DFT results

orthorhombic Cr2Pd2AgAu3 (space group Fmmm) by DFT-LDA (remark: doubtful: it includes the strain energy of another functional's geometry) => enthalpy of formation 0.13 eV per atom
tetragonal ZrTiPd2Si2 (space group P-4m2) by rSCAN => average volume per atom 17.7 Å3/atom
triclinic VI5 (space group P-1), P = 6 GPa by rev-vdW-DF2 => density of states within about 0.4 eV of the Fermi energy 0.707 states/eV per atom, degree of spin polarisation around EF 40.19 %, maximum atom-resolved spin moment 0.763 μB
orthorhombic Sc2GaSb (space group Cmcm), ε = -3.6% along [001], all other strain components zero by SOGGA => density of states within about 0.2 eV of the Fermi energy 0.525 states/eV per atom
monoclinic YIn2BiTe4 (space group P2/m) by DFT (PBEsol) (remark: without LO-TO splitting) => highest-frequency Γ mode without LO–TO splitting 160 cm-1
Si (space group C2/m), +3.6% biaxial strain in the (010) plane, other dimensions held by PET-MAD-S 1.6 (machine-learned potential) => strain energy per atom 33.43 meV atom⁻¹, mean biaxial stress (tension positive) 6.497 GPa
rhombohedral Ta3Al2S6 (space group R32) by PET-MAD-S 1.6 (machine-learned potential) => enthalpy of formation -0.96 eV per atom
U2Ni3Al (space group P63/mmc) by PBEsol+SOC (remark: doubtful) => density of states within about 0.4 eV of the Fermi energy 1.881 states/eV per atom, maximum atom-resolved spin moment 0.554 μB, largest absolute orbital contribution to an atom's magnetic moment 0.426 μB
cubic LaCeMn2Al6 (space group Fm-3m) by DFT (PBEsol) => bulk modulus K 96 GPa
rhombohedral Ti2Se3 (space group R-3m) by rVV10 => density of states within about 0.2 eV of the Fermi energy 1.099 states/eV per atom
orthorhombic Ga3B2As5 (space group Imm2) by MS0 => average volume per atom 18.8 Å3/atom
CuBS2 (space group I-42d), -1.6% biaxial strain in the (100) plane by hybrid DFT (HSE06) => computed VBM–CBM gap 2.65 eV; vs lab value: CuBS2 (I-42d): optical gap = 3.61 eV (at an unstated temperature, by diffuse reflectance, on a powder)
rhombohedral FeCo2Ni2 (space group R3m), +1.5% (0001) biaxial strain by MACE-MPA-0 (machine-learned potential) => strain energy per atom 5.724 meV atom⁻¹, mean biaxial stress (tension positive) 5.269 GPa
CuCo2Sn2 (space group Pmma), +0.8% biaxial strain in the (100) plane by PET-OMat-S (machine-learned potential) => strain energy per atom 1.500 meV atom⁻¹, mean biaxial stress (tension positive) 1.909 GPa
Nb2MoWS10 (space group P-4m2) by PET-OMAD-S (machine-learned potential) => average volume per atom 24.4 Å3/atom
1T-ZrTe2 (space group P-3m1), -1% uniaxial strain along [11-20] by DFT (r2SCAN) => density of states within about 0.2 eV of the Fermi energy 0.237 states/eV per atom, Fermi velocity averaged over the Fermi surface 4.079 10⁵ m/s
tetragonal Ti3WRu3Co (space group P4mm) by MACE-MPA-0 (machine-learned potential) => enthalpy of formation -0.45 eV per atom
KBa2O6I (space group R-3) by r²SCAN50 => computed minimum direct band gap 8.690 eV, median of the optical transition energies 15.69 eV
Ag2HgSiSTe3 (space group Cm) by DFT (PBEsol) => directionally averaged hole effective mass (harmonic mean) 0.144 m_e, G_Hill 11.67 GPa, VRH Young's modulus 31.38 GPa, Poisson's ratio νH in the Hill approximation 0.345, longitudinal wave velocity of the polycrystalline aggregate 2.786 km/s
orthorhombic Ag2GeS2Te (space group Imm2), sheared by +4.5% between the [001] and [100] axes by DFT (PBEsol) => strain energy per atom 2.923 meV atom⁻¹, stress in shear 0.859 GPa
InGa3AsSb3 (space group P3m1) by rSCAN => optical reflectivity at a wavelength of 589 nm 39.83 %, n at 589 nm 4.288, absorption index k at 589 nm 0.737, n at 193 nm 0.961, absorption index k at 193 nm 2.377
Ti4Ta4TeSe3 (space group I4mm) by rVV10 => density of states within about 0.4 eV of the Fermi energy 0.666 states/eV per atom, G_Hill 38.05 GPa, VRH Young's modulus 95.40 GPa, elastic constant C13 25.24 GPa, elastic constant C33 60.44 GPa, elastic constant C44 20.14 GPa
trigonal Zr4S2Se5Te (space group P3m1), (0001) plane strained biaxially by -1.5%, remaining dimensions unchanged by DFT-LDA => density of states within about 0.4 eV of the Fermi energy 0.214 states/eV per atom
Os4Rh5 (space group I4/mmm) by DFT (r2SCAN) => enthalpy of formation 0.03 eV per atom